First-principles data

| Crystal | Space group | expt. | Method | Result |
|---|---|---|---|---|
| Ge3Br4Cl2 | P-1 | - | r2SCAN+rVV10 | enthalpy of formation -0.7 eV atom⁻¹ |
| montroydite (HgO) | Pnma | volume 16.07 Å³/atom (diffraction) | r2SCAN+D4 | cell volume per atom 16 Å^3/atom |
| B4 Ga1 Nb1 Ta2 | P3m1 | - | r²SCAN | density ρ 10.55 g/cm³; energy relative to the most stable decomposition products 50 meV atom⁻¹; crystal binding energy relative to isolated atoms 6.93 eV atom⁻¹; DOS at EF 0.32 per eV per atom |
| I3 N1 O2 Rb4 | C2 | - | r²SCAN | pressure derivative of the average refractive index (dn/dP) 34.43 10⁻³ per GPa; maximum acousto-optical figure of merit n⁶p²/(ρv³) for longitudinal sound waves 28.66 10⁻¹⁵ s³/kg; max. Brillouin FOM (n⁷p²/ρv) 219.3 10⁻⁹ m² s/kg |
| wurtzite gallium monoarsenide | P63mc | GaAs (F-43m): formation enthalpy -71 kJ/mol (298 K) | HSE06+D3 | enthalpy of formation -0.4 eV atom⁻¹ |
| Te1 Y3 Zn4 | R-3m | - | r²SCAN | rms Fermi velocity 4.03 10⁵ m/s; ratio of the second-smallest to the smallest plasma frequency 1.4 |
| Ag1 As1 S2 | Cc | Ag1 As1 S2 (smithite, C2/c): density 4.88 g/cm³ (directly measured on mineral) | r²SCAN | density ρ 4.80 g/cm³; crystal binding energy relative to isolated atoms 3.05 eV atom⁻¹ |
| ScTiN2 | I41/amd | - | isotropic Eliashberg theory in PBEsol | Tc (isotropic Migdal–Eliashberg) 3.3 K |